Computed values

With PBEsol, we obtain for GaAl₄As₅ in R3m (-1% equibiaxial strain in (112̄0)) a theoretical smallest direct gap of 1.210 eV.
Calculations on Mg3SiO5 in R3m with PBE yield a theoretical smallest direct gap of 2.497 eV.
With LDA, we obtain for Li₄PCl in R3̄m (-1% equibiaxial strain in (0001)) a theoretical smallest direct gap of 0.570 eV.
Calculations on W₂Se₃Te in P3m1 with GW (G₀W₀@LDA) (remark: doubtful) yield a theoretical smallest direct gap of 1.807 eV.
As measured, unstrained ZrO2 (monoclinic, P21/c) has a smallest direct gap of 5.3 eV (electron energy loss spectroscopy). With HSE06@PBE, we obtain for monoclinic zirconium oxide (-1.5% biaxial strain in (010), no Poisson relaxation) a theoretical smallest direct gap of 5.620 eV.
With PBEsol, we obtain for an isolated sheet of ScTeCl a theoretical smallest direct gap of 2.113 eV.
With HSE06@PBE, we obtain for PbSi₂N₄ in I4̄2d a theoretical smallest direct gap of 2.109 eV.
With PBE0@PBE, we obtain for Ga₃AlP₄ in Amm2 (+1.5% equibiaxial strain in (001)) a theoretical smallest direct gap of 2.719 eV.
With HSE06, we obtain for an isolated sheet of stannous iodide a theoretical smallest direct gap of 3.107 eV.
In experiments on MgZnO2 (alloy, P63mc), the band gap is 4.5 eV (film). With GW (G₀W₀@PBE), we obtain for MgZnO₂ in R3̄m (uniaxially strained by +2.4% along [0001]) a theoretical smallest direct gap of 4.357 eV.
Calculations on InBAlN₃ in P3m1 with PBE0 yield a theoretical smallest direct gap of 2.791 eV.
Calculations on Ba₄GaTaO₈ in C2/m with HSE06@PBE yield a theoretical smallest direct gap of 5.007 eV.